Computed values

compound	symmetry	system	functional	result	observed
La2NiCd4Ge2	No. 139	-	r²SCAN	density 7.351 g/cm³; mean distance to the nearest neighbour 2.850 Å; lattice constant a 4.400 Å; lattice constant c 21.73 Å; mean distance from the Cd site to its 11 nearest neighbours 3.055 Å	-
Sc6Ru3Au2	No. 71	-	GGA-PBEsol	volume 18 Å³ per atom	-
rocksalt ScN	No. 225	-	r²SCAN	volume 11 Å³ per atom	volume = 10.94 Å³/atom (diffraction)
BaSiO3	P212121	-3.6% biaxial strain in the (100) plane	r²SCAN	lattice constant a 4.693 Å; lattice constant b 5.415 Å; lattice constant c 12.03 Å; density 4.638 g/cm³; mean distance to the nearest neighbour 1.802 Å; shortest distance from Si to its first shell of neighbours 1.592 Å	BaSiO3 (P212121): a = 4.585, b = 5.619, c = 12.45 Å (powder XRD, on the paper's own axes); unstrained BaSiO3 (P212121): density = 4.4 g/cm³
NbRu2Al	No. 221	-	HSE	calculated band gap 0.0 eV	-
RuCuF6	No. 163	-	GGA-PBEsol	net moment 0.4 μB per atom	-
V3Al	No. 63	-	PBEsol+DMFT	largest lasting moment of a d shell in the paramagnet 0.260 μB; largest instantaneous moment of a d shell 1.950 μB; mass enhancement of the quasiparticles 1.330	-
TiSb3P	No. 6	uniaxially strained by +2% along [010]	GGA-PBEsol	density of states within about 0.2 eV of the Fermi level 0.703 states/eV per atom; uniaxial stress, positive in tension 1.568 GPa	-